Calculated properties

With PBE+D3(BJ), we obtain for a 2D sheet of SnGeSe4 (P2/m) (1 layer thick) an E_vac − E_VBM of 5.72 eV.

With GGA-PBEsol, we obtain for the (11-20) facet of wurtzite beryllium oxide (P63mc) (t_film = 5.4 Å) an E_vac − E_VBM of 7.36 eV.

Calculations on the (11-20) facet of SnSiGe2 (P3m1) (8.3 Å thick hydrogen-passivated film) with rev-vdW-DF2 yield an E_vac − E_VBM of 4.85 eV.

Calculations on a 2D sheet of 2H-gallium(II) sulfide (4 monolayers) with PBE+D3(BJ) yield an E_vac − E_VBM of 5.70 eV. Experiment gives GaS (P63/mmc) an ionisation energy of 6.5 eV (ultraviolet photoemission in ultrahigh vacuum).

With HSEsol, we obtain for the (100) surface of stishovite (SiO2) (P42/mnm) (14.7 Å film) an E_vac − E_VBM of 9.99 eV. As measured, SiO2 (amorphous) has an ionisation energy of 9.4 eV.

With GGA-PBE, we obtain for a 2D sheet of In3AlGa2Se6 (remark: doubtful) an E_vac − E_VBM of 5.73 eV.

With GGA-PBEsol, we obtain for the (001) facet of Al4SiO8 (C2/m) (t_film = 7.4 Å) an E_vac − E_VBM of 6.59 eV.

With HSE06@PBE, we obtain for the (100) surface of HfSiO4 (Pmn21) (4.5 Å film) an E_vac − E_VBM of 7.69 eV.

With r²SCAN, we obtain for the (11-20) surface of CdZnSe2 (P3m1) (4.1 Å film) an E_vac − E_VBM of 6.25 eV.

Calculations on the (10-10) facet of wurtzite silicon carbide (5.3 Å thick hydrogen-passivated film) with LDA yield an E_vac − E_VBM of 5.21 eV.

Calculations on the (110) facet of zinc-blende cadmium oxide (t_film = 7.2 Å) with rSCAN yield an E_vac − E_VBM of 5.93 eV.

Calculations on the (11-20) surface of Al5P2As3 (R3m) (8.0 Å film) with r²SCAN yield an E_vac − E_VBM of 5.78 eV.

With HSE06@PBE, we obtain for a sheet of Hf3Se5Te (R3) (2 layers) (remark: doubtful) an E_vac − E_VBM of 5.53 eV.

Calculations on a 2D sheet of Mo2S3Se (C2/m) (1 layer thick) with HSE06@PBE (remark: doubtful) yield an E_vac − E_VBM of 6.08 eV.

Calculations on a 2D sheet of WSeTe (P63mc) (2 monolayers) with HSE06@PBE (remark: doubtful) yield an E_vac − E_VBM of 5.47 eV.

Calculations on a 2D sheet of germanium monosulfide (GeS) with LDA yield an E_vac − E_VBM of 4.72 eV.

Calculations on a sheet of 3R-MoSe2 (R3m) (4 layers) with rev-vdW-DF2 (remark: doubtful) yield an E_vac − E_VBM of 5.12 eV.

Calculations on the (11-20) facet of CdSiNSb (P3m1) (t_film = 9.8 Å) with GGA-PBEsol yield an E_vac − E_VBM of 4.77 eV.

Calculations on the (100) facet of InGaAlAs3 (Imm2) (t_film = 8.2 Å) with PBE+rVV10L yield an E_vac − E_VBM of 5.00 eV.

Calculations on the (101) facet of BaSrCl4 (P4/mmm) (t_film = 12.3 Å) with GGA-PBE yield an E_vac − E_VBM of 7.10 eV.

Calculations on a 2D sheet of Hf2ZrPtS8 with GGA-PBE yield an E_vac − E_VBM of 6.31 eV.

Calculations on the (110) surface of zinc-blende BP (F-43m) (6.4 Å film) with SCAN yield an E_vac − E_VBM of 6.03 eV.

With revPBE, we obtain for the (100) surface of HfO2 (P42/nmc) (7.1 Å film) an E_vac − E_VBM of 5.67 eV.

With GGA-PBEsol, we obtain for the (010) facet of Mg3ZnO4 (C2/m) (t_film = 4.5 Å) an E_vac − E_VBM of 4.31 eV.

Calculations on a 2D sheet of WMoS4 (Cm) (2 monolayers) with r2SCAN+rVV10 (remark: doubtful) yield an E_vac − E_VBM of 5.57 eV.

Calculations on the (11-20) facet of CdHgS2 (R3m) (t_film = 6.3 Å) with PBE0@PBE yield an E_vac − E_VBM of 6.76 eV.

Calculations on a sheet of PdPtTe4O10 (P-1) (2 layers) with rVV10 yield an E_vac − E_VBM of 4.55 eV.

With LDA, we obtain for a sheet of As2Se3 (P21/c) (1 layer) an E_vac − E_VBM of 5.45 eV.

Calculations on a (110) film of BSb (about 8 Å thick, with P for the outermost Sb) with GGA-PBEsol yield an E_vac − E_VBM of 4.91 eV.

Calculations on a 2D sheet of tin(IV) fluoride (SnF4) (I4/mmm) (3 monolayers) with LDA yield an E_vac − E_VBM of 10.98 eV.

Calculations on the (100) facet of lanthanum silver oxysulfide (LaAgOS) (P4/nmm) (t_film = 16.4 Å) with GGA-PBEsol yield an E_vac − E_VBM of 3.92 eV.

Calculations on a film, in (001) orientation, of germania (GeO2) (t ≈ 11 Å, outermost O atoms replaced with S) with GGA-PBEsol yield an E_vac − E_VBM of 6.65 eV.